{"formula": "Na2CdSnS4", "sg": "#5", "xc": "vdW-DF-cx", "remark": "it relaxed far from the starting structure", "formation energy [eV per atom]": -0.81}
{"formula": "TlAgTe2", "sg": "#119", "xc": "HSE06+D3", "formation energy [eV per atom]": -0.01, "measured": "formation enthalpy = -71.51 kJ/mol (298 K, EMF)"}
{"formula": "L21 Ni2MnIn", "xc": "r2SCANh", "formation energy [eV per atom]": -0.27, "measured": "formation enthalpy = -97.99 kJ/mol (298 K, direct reaction calorimetry)"}
{"formula": "BaSn2S5", "sg": "#56", "xc": "DFT (PBEsol)", "formation energy [eV per atom]": -0.88}
{"formula": "Be3Mn4Si3O12S", "sg": "#218", "xc": "revTPSS", "formation energy [eV per atom]": -2.27}
{"formula": "PbFeO(BO3)", "sg": "Pnma", "xc": "vdW-DF-cx", "formation energy [eV per atom]": -1.72}
{"formula": "calcite CaCO3", "sg": "#167", "xc": "B3LYP", "formation energy [eV per atom]": -2.44, "measured": "formation enthalpy = -1206.9 kJ/mol (limestone (calcite), 298.15 K)"}
{"formula": "Cs2CdGe3S8", "sg": "#19", "xc": "BLYP", "remark": "it relaxed far from the starting structure", "formation energy [eV per atom]": -0.73}
{"formula": "NdN", "sg": "Fm-3m", "xc": "DFT (r2SCAN)", "formation energy [eV per atom]": -1.59, "measured": "formation enthalpy = -73 kcal/mol (NaCl type)"}
{"formula": "Tb3Fe5O12", "sg": "Ia-3d", "xc": "vdW-DF3-opt2", "formation energy [eV per atom]": -2.37}
{"formula": "BaHgS2", "sg": "#26", "xc": "optB88-vdW", "formation energy [eV per atom]": -1.29}
{"formula": "CaI2", "sg": "#164", "xc": "PET-MAD (a learned potential that was trained on r2SCAN), at its own relaxed structure and not DFT's", "formation energy [eV per atom]": -1.87, "measured": "formation enthalpy = -127.8 kcal/mol (CdI2 type, 298 K)"}